Simulation summary

| crystal | space group | system | functional | remark | result | expt. |
|---|---|---|---|---|---|---|
| CuAgCl$_{2}$ | P3m1 | at 6 GPa | HSEsol | - | theoretical band gap 1.95 eV | - |
| AlCo$_{2}$Ir | P4/mmm | - | GGA-PBEsol | - | lowest optical phonon at the zone centre (negative if imaginary) 153.4 cm⁻¹ | - |
| CdI2 | - | sheet | GGA-PBE | - | formation energy -0.83 eV/atom | - |
| B$_{6}$N$_{5}$P | Amm2 | - | rev-vdW-DF2 | doubtful | hole mass (harmonic mean over directions) 0.435 m_e | - |
| GaInO$_{3}$ | P6$_{3}$/mmc | - | r²SCAN | - | volume 11.6 Å³/atom | volume 11.42 Å³/atom (diffraction) |
| SnNbS$_{2}$Se$_{2}$ | Cm | - | PBE+D3(BJ) | - | theoretical band gap 0.00 eV | - |
| CrAgS$_{2}$ | R3m | -2% uniaxial strain along [0001] | r2SCAN+rVV10 | - | largest spin moment on one atom 3.045 μB | unstrained CrAgS2 (R3m): ordered moment 2.66 μB (for Cr, 1.5 K, neutron powder diffraction) |
| ZrP$_{5}$ | Cmcm | - | DFT-LDA | - | volume 16.1 Å³/atom | - |
| Ni$_{3}$PdSi$_{4}$ | Pm | - | GFN1-xTB (tight binding) | doubtful: it relaxed to a cell whose proportions differ from the given one's by over 8% | volume 14.4 Å³/atom | - |
| InSc$_{4}$N$_{5}$ | C2/m | -1.5% uniaxial strain along [010] | GGA-PBEsol | - | longest distance from In to its first shell of neighbours 2.325 Å; mean transverse strain 0.318 % | - |
| Zr$_{2}$CaSrO$_{6}$ | I$\bar{4}$2m | - | GGA-PBEsol | - | formation energy -3.38 eV/atom | - |
| Ti$_{2}$CaPbO$_{6}$ | Cmcm | - | GGA-PBEsol | - | volume 11.6 Å³/atom | - |
| CoFe$_{7}$ | P$\bar{6}$m2 | at 4 GPa | PET-OMAD-S (machine-learned potential) | - | volume 9.7 Å³/atom | - |
| SnSi4 | R3m | +0.75% biaxial strain in the (0001) plane | MACE-MPA-0 (machine-learned potential) | - | energy relative to the unstrained cell 1.169 meV/atom; mean in-plane stress, positive in tension 1.067 GPa | - |
| Lu | P63/mmc | at 2 GPa | GGA-PBEsol | - | volume 26.6 Å³/atom | Lu (P63/mmc) at ambient pressure: volume 29.50 Å³/atom (diffraction) |
| Co$_{4}$NiMgO$_{8}$ | F$\bar{4}$3m | - | GGA-PBEsol | - | volume 9.2 Å³/atom | - |